Experiment gives Bi (phase not stated) a mean surface energy of 0.501 J/m² (509 to 518 K). At the DFT-PBEsol level, the elemental bismuth-I (11-20) surface (film thickness 13.6 Å) shows an E_surf of 0.5 J m⁻². At the DFT-PBEsol level, the CdAgLi2 (100) surface [F-43m, #216] (film thickness 4.6 Å) (remark: doubtful) shows an electronic density of states near the Fermi level (within about 0.2 eV) of 0.372 states/eV per atom. Experiment gives PbI2 (P-3m1) a band gap of 2.55 eV (a direct gap, at about 4 K, from the exciton series). At the DFT (LDA) level, 2H-PbI2 [P-3m1] shows a calculated band gap of 2.0 eV. According to DFT-PBEsol, CuFe3 [Pm-3m, #221] (remark: doubtful) has an alloy formation energy referenced to the Fm-3m phases of iron and copper of 86.44 meV/atom. At the MS2 level, Re substituting for Mo in WMoGeSi3 [P4mm] (1 in 4) (remark: doubtful: it includes the strain energy of another functional's geometry) shows a substitution energy E_sub of 0.6 eV. At the vdW-DF2 level, the (010) surface of WMoO5 [Amm2] (7.5 Å film) (remark: doubtful: it includes the strain energy of another functional's geometry) shows an E_surf of 0.7 J m⁻². According to DFT-PBE, the P_{Se} defect in a sheet of Sb2SeTe2 (25% P-doped) has an out-of-plane distance between the outermost atoms of 7.379 angstrom, a mean distance between the dopant and its 3 nearest neighbours of 2.663 angstrom and a per-atom area change ΔA/A0 of -2.160 %. According to DFT (LDA), the ordered Mg0.5Zn0.5O (110) surface [P4/mmm, #123] (film thickness 6.4 Å) (remark: doubtful: it includes the strain energy of another functional's geometry) has an E_surf of 1.1 J m⁻². At the PBE+D3(BJ) level, ZnBi2Se4 [R-3m] shows a formation energy of -0.4 eV per atom. At the DFT-PBE level, the (11-20) surface of InAl2P2As [P3m1] (8.0 Å film) shows a CBM depth below vacuum of 4.1 eV. As measured, bulk GaP (zinc blende, F-43m) has a band gap of 2.34 eV (10 K). According to PBE0@PBE, the zinc-blende gallium monophosphide (110) surface (film thickness 7.8 Å) has a calculated band gap of 2.6 eV. At the PET-OMAD-S (machine-learned potential) level, the (110) surface of fluorite CdF2 [Fm-3m] (9.7 Å film) shows an E_surf of 0.6 J m⁻². At the MACE-MPA-0 (machine-learned potential) level, the (110) surface of AuCu2Al [Pmmm] (8.8 Å film) shows an E_surf of 0.8 J m⁻². At the DFT-PBE level, a (001) slab of Al3Ru2 (≈7 Å thick, Al → Cu substitution at the outermost Al sites) shows a work function φ of 4.7 eV. At the PBEsol+D3 level, ordered Mg0.2Zn0.8S [I-4, #82] shows a conduction-band effective mass of 0.18 m0. According to DFT-PBEsol, Al2Zn [P-3m1, #164] has a unit cell dimension a of 2.847 angstrom, a length of lattice vector c of 6.674 angstrom, a mass density of 4.232 g/cm3, a mean nearest-neighbor separation of 2.745 angstrom and a closest atom–atom distance of 2.745 angstrom. According to LAK, the Ge_{Si} defect in quartz (silicon(IV) oxide) [P3121, #152] (1 out of 9) (remark: doubtful: it includes the strain energy of another functional's geometry) has a substitution energy E_sub of 3.7 eV. At the MACE-MPA-0 (machine-learned potential) level, the WGeSi (010) surface [Cmcm, #63] (film thickness 8.1 Å) shows an E_surf of 1.7 J m⁻². At the hybrid DFT (HSE06) level, the GaIn2SbAs2 (11-20) surface [P3m1, #156] (film thickness 8.8 Å) shows a CBM depth below vacuum of 3.8 eV. According to DFT-PBEsol, a (001) slab of HfC (hafnium(IV) carbide) (≈12 Å thick, Hf → Nb substitution at the outermost Hf sites) has a mean nearest-neighbor separation of 2.178 angstrom, an out-of-plane distance between the outermost atoms of 9.102 angstrom and a nearest-neighbour distance from a substitution site to the rest of the slab of 2.033 angstrom. According to revPBE, the ZnHgSeTe (11-20) surface [R3m, #160] (film thickness 8.6 Å) (remark: doubtful: it includes the strain energy of another functional's geometry) has an E_surf of 0.1 J m⁻². At the DFT-PBE level, the ordered Si0.5Ge0.5 (010) surface [Imm2, #44] (12.9 Å thick hydrogen-passivated film) shows an E_vac − E_VBM of 4.4 eV. According to DFT-PBE, ThCr2Si2-type Pd2BaAs2 [I4/mmm, #139] has an electronic density of states near the Fermi level (within about 0.2 eV) of 0.437 states/eV per atom. According to SevenNet-l3i5 (machine-learned potential), CoRuGeSi [P21, #4] has a formation energy of -0.4 eV per atom. When CaO (Fm-3m) is measured, the smallest direct gap is 6.88 eV (NaCl structure, 2 K, at X). At the HSE06@PBE level, B1 burnt lime shows a calculated minimum direct energy gap of 6.042 eV. According to optB86b-vdW, a two-dimensional crystal of MoSTe [P-3m1, #164] (3 ML) (remark: doubtful) has a CBM depth below vacuum of 3.7 eV. According to DFT-PBE, the chalcopyrite-type LiPN2 (110) surface (film thickness 6.4 Å) has a CBM depth below vacuum of 2.9 eV. According to HSE06@PBE, the (11-20) surface of InGaAlP3 [P3m1] (8.0 Å film) has a calculated band gap of 2.1 eV. In the lab, TaNO (P21/c) shows a = 4.968, b = 5.037, c = 5.185 Å (powder, on the paper's own axes). According to DFT-PBEsol, beta-TaNO has a unit cell dimension a of 4.958 angstrom, a cell parameter along the b axis of 5.028 angstrom, a length of lattice vector c of 5.178 angstrom, a mass density of 11.02 g/cm3, a mean nearest-neighbor separation of 2.023 angstrom and a conventional-cell β of 99.82 degrees. According to AM05, ZnPd2Ti [P4/mmm, #123] has an electronic density of states near the Fermi level (within about 0.4 eV) of 0.872 states/eV per atom. According to PW91, the Ag_{Si} defect (site 1 of 2) in ordered Ge0.25Si0.75O2 [Immm, #71] (1 out of 9) (remark: doubtful: the moment doesn't fit the electron count, so bands are partly filled on this k-mesh) has a total spin magnetic moment of the cell of 0.500 Bohr magnetons and a max. atomic spin moment ms of 0.200 Bohr magnetons. As measured, ZnIn2S4 (Fd-3m) has a volume of 21.21 Å³/atom (diffraction). According to DFT-PBEsol, cubic zinc thioindate has an atomic volume of 21 Å^3/atom.